orpiment (arsenic(III) sulfide) by PBE+D3 -> formation energy from the elements -0.1 eV atom⁻¹; vs measured: formation enthalpy = -22.156 kcal/mol, or -0.19216 eV/atom (orpiment, 298 K)
alpha-bismuth triborate (space group C2, No. 5) by r²SCAN -> formation energy from the elements -2.3 eV atom⁻¹
KIn(TeO3)2 (space group Pnma, No. 62) by LDA -> formation energy from the elements -1.6 eV atom⁻¹
fluorite-type praseodymium dihydride by optB88-vdW -> formation energy from the elements -0.7 eV atom⁻¹; vs measured: formation enthalpy = -207.9 kJ/mol
RbAg2SbS4 (space group P3221, No. 154) by vdW-DF3-opt2 -> formation energy from the elements -0.4 eV atom⁻¹
orthorhombic lanthanum rhodate by r²SCAN0 -> formation energy from the elements -2.5 eV atom⁻¹
ReSi (space group P213) by r²SCAN -> formation energy from the elements -0.3 eV atom⁻¹; vs measured: formation enthalpy = -52.7 kJ/mol (cubic, 298 K, uncertainty 20.9 kJ/mol)
rock-salt sodium fluoride by vdW-DF3-opt2 -> formation energy from the elements -2.9 eV atom⁻¹; vs measured: formation enthalpy = -136 kcal/mol (from solid metal and gaseous halogen)
CePt (space group Cmcm) by rev-vdW-DF2 -> formation energy from the elements -1.1 eV atom⁻¹; vs measured: formation enthalpy = -207.6 kJ/mol (298 K, high temperature calorimetry)
CaZn2 (space group Imma, No. 74) by LAK -> formation energy from the elements -0.3 eV atom⁻¹; vs measured: formation enthalpy = -22.5 kcal/mol (298 K)
Bi2O2Se (space group I4/mmm) by LDA -> formation energy from the elements -1.2 eV atom⁻¹; vs measured: formation enthalpy = -438 kJ/mol (give or take 0.035, at 298 K, from decomposition pressures)
Pd2HfIn (space group Fm-3m) by HSEsol -> formation energy from the elements -0.9 eV atom⁻¹
delafossite CuInO2 (space group R-3m) by RPBE -> formation energy from the elements -1.0 eV atom⁻¹
D022 vanadium trialuminide by RPBE -> formation energy from the elements -0.3 eV atom⁻¹; vs measured: formation enthalpy = -111 kJ/mol (at 298 K, by calorimetry)
LiMgVO4 (space group Cmcm) by PBE+U -> formation energy from the elements -2.7 eV atom⁻¹
Ba2GdInSe5 (space group Cmc21, No. 36) by PBE+D3 -> formation energy from the elements -1.7 eV atom⁻¹
NaAlGe (space group P4/nmm, No. 129) by LDA -> formation energy from the elements -0.2 eV atom⁻¹
AlB2-type TaB2 (space group P6/mmm) by vdW-DF3-opt2 -> formation energy from the elements -0.7 eV atom⁻¹; vs measured: formation enthalpy = -0.72274 eV/atom (298 K)
D024 HfPd3 (space group P63/mmc, No. 194) by r²SCAN+D4 -> formation energy from the elements -0.9 eV atom⁻¹; vs measured: formation enthalpy = -354 kJ/mol
skutterudite CeFe4P12 by HSEsol -> formation energy from the elements -0.6 eV atom⁻¹
δ-titanium hydride by revPBE+D3 -> formation energy from the elements -0.6 eV atom⁻¹; vs measured: formation enthalpy = -144 kJ/mol (cubic, 298 K)
Ti5Ge3 (space group P63/mcm) by PBE -> formation energy from the elements -0.7 eV atom⁻¹; vs measured: formation enthalpy = -558.4 kJ/mol (powder, 298 K, Knudsen effusion mass spectrometry)
chrysoberyl (beryllium aluminate) by r²SCAN -> formation energy from the elements -3.2 eV atom⁻¹; vs measured: formation enthalpy = -2301 kJ/mol, or -3.407 eV/atom (298 K, Kubaschewski's thermochemical tables)
ThCr2Si2-type BaPd2As2 by r²SCAN0 -> formation energy from the elements -0.9 eV atom⁻¹
bixbyite indium(III) oxide by vdW-DF-cx -> formation energy from the elements -1.7 eV atom⁻¹; vs measured: formation enthalpy = -925.8 kJ/mol (298 K, Kubaschewski thermochemical tables)
bixbyite gadolinia by r²SCAN+rVV10 -> formation energy from the elements -3.8 eV atom⁻¹; vs measured: formation enthalpy = -1819.6 kJ/mol, or -3.7718 eV/atom (298.15 K)
rock-salt scandium nitride (space group Fm-3m, No. 225) by vdW-DF2 -> formation energy from the elements -2.0 eV atom⁻¹; vs measured: formation enthalpy = -285 kJ/mol (298 K)
calcium tantalum oxynitride (space group Pmc21, No. 26) by r²SCAN0 -> formation energy from the elements -2.7 eV atom⁻¹
Rb3Nb2AsSe11 (space group Cc) by r²SCAN0 -> formation energy from the elements -0.9 eV atom⁻¹
Hf3Si2 (space group P4/mbm) by PET-OMat (a learned potential that was trained on PBE), at its own relaxed structure and not DFT's -> formation energy from the elements -0.8 eV atom⁻¹
BiVO2(SeO3)2 (space group P21/c) by rVV10 -> formation energy from the elements -1.5 eV atom⁻¹
hexagonal lutetium manganite (space group P63cm, No. 185) by LDA -> formation energy from the elements -2.9 eV atom⁻¹